rutile-type silicon dioxide, +2% [100] uniaxial strain
functional: GW (G0W0 from PBE)
theoretical smallest direct gap: 8.271 eV
measured: unstrained SiO2 (P42/mnm): optical gap 8.75 eV (single crystal, 290 K, optical absorption threshold)

rutile stannic oxide (space group P42/mnm, No. 136)
functional: GW (G0W0 from PBE)
theoretical smallest direct gap: 2.405 eV
measured: band gap 3.5 eV (rutile)

ceria (cerium(IV) oxide)
functional: PBEsol
theoretical smallest direct gap: 2.052 eV
measured: smallest direct gap 3.27 eV (cubic fluorite, powder, UV-vis absorption)

NaCl-type potassium iodide
functional: GW (G0W0 from PBEsol)
theoretical smallest direct gap: 6.184 eV
measured: band gap 6.3 eV (rocksalt, 80 K, direct, Γ15(3/2)-Γ1 interband threshold, optical absorption)

Mg2ZnO3 (space group I4/mmm, No. 139), +2.25% (001) biaxial strain, out-of-plane dimension fixed
functional: PBE+D3(BJ)
theoretical smallest direct gap: 3.016 eV

rhombohedral BaTiO3 (space group R3m)
functional: PBE
theoretical smallest direct gap: 2.575 eV
measured: BaTiO3 (tetragonal, P4mm): smallest direct gap 3.05 eV (single crystal, 298 K, from k^2 extrapolation, optical absorption edge)

disilicon dinitride oxide (space group Cmc21, No. 36), at 4 GPa
functional: HSE06@PBE
theoretical smallest direct gap: 6.806 eV

BeZnS2 (space group R3m, No. 160), +1.5% [0001] uniaxial strain
functional: LDA
theoretical smallest direct gap: 2.966 eV

half-Heusler TiPtSn (space group F-43m, No. 216)
functional: PBEsol0
theoretical smallest direct gap: 3.007 eV

Pb2MgS2Se (space group P-3m1, No. 164)
functional: PBEsol
theoretical smallest direct gap: 0.687 eV

Sc2InAlN4 (space group R3m, No. 160)
functional: LDA
theoretical smallest direct gap: 1.494 eV

ordered Si0.5Sn0.5 (space group P-6m2, No. 187)
functional: PBEsol
remark: doubtful: the gap is so narrow that the bands may be crossed or inverted
theoretical smallest direct gap: 0.102 eV

α-LiAlO2 (space group R-3m), at 1.5 GPa
functional: HSE06@PBE
theoretical smallest direct gap: 8.501 eV

InBN2 (space group P-4m2, No. 115), -2% (001) biaxial strain
functional: HSE06@PBE
theoretical smallest direct gap: 1.914 eV

rock-salt caesium fluoride (space group Fm-3m, No. 225), -2% (001) biaxial strain
functional: HSE06@PBE
theoretical smallest direct gap: 7.617 eV

wurtzite ZnO (space group P63mc), +2.4% biaxial strain in the (0001) plane
functional: GW (G0W0 from PBE)
theoretical smallest direct gap: 1.953 eV
measured: unstrained ZnO (P63mc): band gap 3.37 eV (powder, 10 K, photoluminescence)

Ga2AlN3 (space group I-4m2, No. 119)
functional: LDA
theoretical smallest direct gap: 2.548 eV
measured: Ga2AlN3 (alloy, P63mc): band gap 4.09 eV (film, photoluminescence peak)

Al2PSb (space group P3m1), at 2 GPa
functional: PBE
theoretical smallest direct gap: 0.322 eV

B3 aluminium phosphide
functional: HSE06@PBE
theoretical smallest direct gap: 4.146 eV
measured: smallest direct gap 3.62 eV (zincblende, 298 K)

SrMg2As2 (space group P-3m1, No. 164)
functional: WC
theoretical smallest direct gap: 1.515 eV

tetragonal silicon(IV) sulfide (space group I-42d, No. 122), -3% (001) biaxial strain
functional: GW (G0W0 from PBE)
theoretical smallest direct gap: 4.155 eV

antifluorite Li2S (space group Fm-3m), +3% biaxial strain in the (110) plane
functional: PBEsol
theoretical smallest direct gap: 3.850 eV

cadmium(II) chloride (space group R-3m, No. 166), at 1.5 GPa
functional: r2SCAN+D4
theoretical smallest direct gap: 4.236 eV
measured: CdCl2 (R-3m) at ambient pressure: band gap 6.4 eV (single crystal, near-normal-incidence reflectance)

rock-salt strontium monoselenide, at 2 GPa
functional: GW (G0W0 from PBE)
theoretical smallest direct gap: 3.984 eV
measured: SrSe (Fm-3m) at ambient pressure: smallest direct gap 4.47 eV (single crystal, optical spectra)